Calculated properties

compound & symmetry & case & theory & remark & result & experimental value \\
\hline
monoclinic NbCrB$_3$ & C2/m, #12 & superlattice with 2/2 periodicity & optPBE-vdW & - & net magnetization 0.08 Bohr magnetons per atom & - \\
tetragonal NbTiWCo & P4mm, #99 & - & r2SCAN-L & - & density of electronic states g(E) within roughly 0.4 eV on either side of the Fermi level 0.903 states/eV per atom & - \\
tetragonal RhCu$_4$ & I4/m, #87 & - & MS2 & - & calculated electronic band gap 0.00 eV & - \\
Au2In2Bi & P3m1 & - & SevenNet-l3i5 (machine-learned potential) & - & average volume per atom 26.2 Å³ per atom & - \\
orthorhombic HgGeS & Pmmn, #59 & - & LDA & doubtful: it includes the strain energy of another functional's geometry & formation energy from the elements -0.18 eV/atom & - \\
rhombohedral tantalum disulfide & R-3m, #166 & - & LDA & - & average volume per atom 18.5 Å³ per atom & TaS2 (Fmm2): volume = 35.06 Å³/atom (diffraction) \\
trigonal Na$_2$Cu$_2$BrClI$_2$ & P3m1, #156 & superlattice with 1/1 periodicity & MVS & - & calculated electronic band gap 2.21 eV & - \\
orthorhombic LaCoNi & Imma, #74 & - & r²SCAN & - & density of electronic states g(E) within roughly 0.4 eV on either side of the Fermi level 0.849 states/eV per atom; near-E$_F$ spin polarization -17.68 %; largest atomic spin magnetic moment 1.227 Bohr magnetons & - \\
orthorhombic titanium monoboride & Pnma, #62 & - & LDA & - & density of electronic states g(E) within roughly 0.4 eV on either side of the Fermi level 0.559 states/eV per atom & - \\
tetragonal ZrNbAl & P4/nmm, #129 & - & SG4 & - & density of electronic states g(E) within roughly 0.4 eV on either side of the Fermi level 0.853 states/eV per atom & - \\
rhombohedral Mg$_2$CoZn$_3$ & R-3m, #166 & - & PBEsol & - & a-axis length 5.008 Å; unit cell dimension c 12.18 Å; density 5.721 g/cm^3; ⟨d$_{NN}$⟩ 2.615 Å; average distance from Zn to its 6 nearest neighbors 2.500 Å & - \\
HfNbPt2Ge2 & Pmn21 & - & LDA (VWN) & - & density of electronic states g(E) within roughly 0.4 eV on either side of the Fermi level 0.489 states/eV per atom & - \\
orthorhombic AgCuCoSn & Pmmm, #47 & - & WC & - & density of electronic states g(E) within roughly 0.4 eV on either side of the Fermi level 0.708 states/eV per atom & - \\
orthorhombic Rb$_2$AgP & Cmcm, #63 & - & PBEsol & - & calculated electronic band gap 1.08 eV & - \\
Fe6AlGa & P4/mmm & 1 + 1 superlattice & WC & - & formation energy from the elements -0.15 eV/atom & - \\
V2AlC MAX phase & P63/mmc & - & PBEsol & - & formation energy from the elements -0.58 eV/atom & formation enthalpy = -188.3 kJ/mol (298 K, from measured equilibrium temperature) \\
rhombohedral SbInO$_3$ & R3c, #161 & - & MACE-MPA-0 (machine-learned potential) & - & average volume per atom 16.0 Å³ per atom & - \\
CsBiTe2 & R3m & - & HSE06 & - & calculated electronic band gap 1.54 eV & - \\
monoclinic Zr$_2$PtCo$_3$Si$_2$Ge$_2$ & Pm, #6 & superlattice with 2/2 periodicity & r²SCAN & - & calculated electronic band gap 0.00 eV & - \\
ZrCd6 & Fm-3m & - & PBEsol & - & density of electronic states g(E) within roughly 0.4 eV on either side of the Fermi level 0.844 states/eV per atom & - \\
Pt3Mg2In & P4/mmm & - & r2SCAN+D3(BJ)-ATM & - & formation energy from the elements -0.78 eV/atom & - \\
orthorhombic La$_2$Y$_2$GePTe$_2$ & Cmm2, #35 & superlattice with 2/2 periodicity & r²SCAN & - & density of electronic states g(E) within roughly 0.4 eV on either side of the Fermi level 0.290 states/eV per atom & - \\
SrAg2Al & Cmcm & - & PET-OMat-S (machine-learned potential) & - & formation energy from the elements -0.24 eV/atom & - \\
tetragonal Tl$_2$Ag$_2$SeS & P4mm, #99 & superlattice with 1/1 periodicity & PET-OMat-S (machine-learned potential) & - & formation energy from the elements -0.24 eV/atom & - \\
tetragonal Ta$_8$CuAuGa$_2$ & P422, #89 & superlattice with 1/1 periodicity & MACE-MPA-0 (machine-learned potential) & - & incompressibility 212 GPa & - \\
γ′-TaCo$_3$ & - & - & r²SCAN & - & formation energy from the elements -0.07 eV/atom & - \\
MnSeTe & - & sheet, two layers, parallel, Se over Mn & mTASK & - & net magnetization 1.04 Bohr magnetons per atom & - \\
triclinic AgAlCl$_3$I & P1, #1 & - & r²SCAN & - & electron band mass 0.44 mₑ & - \\
orthorhombic Ta$_4$CoNi & Cmme, #67 & superlattice with 1/1 periodicity & LDA & - & density of electronic states g(E) within roughly 0.4 eV on either side of the Fermi level 0.941 states/eV per atom & - \\
boron monoselenide & - & 2D slab, parallel bilayer, Se-on-B stacking & r2SCAN+rVV10 & - & ionization energy 5.66 eV & - \\
tetragonal Mo$_2$RhCo & I4/mmm, #139 & - & LDA & - & density of electronic states g(E) within roughly 0.4 eV on either side of the Fermi level 0.744 states/eV per atom & - \\
ordered In$_{0.5}$Ga$_{0.5}$Se & - & 2D slab, parallel bilayer, Se-on-Ga stacking & LDA & doubtful & ionization energy 5.53 eV & - \\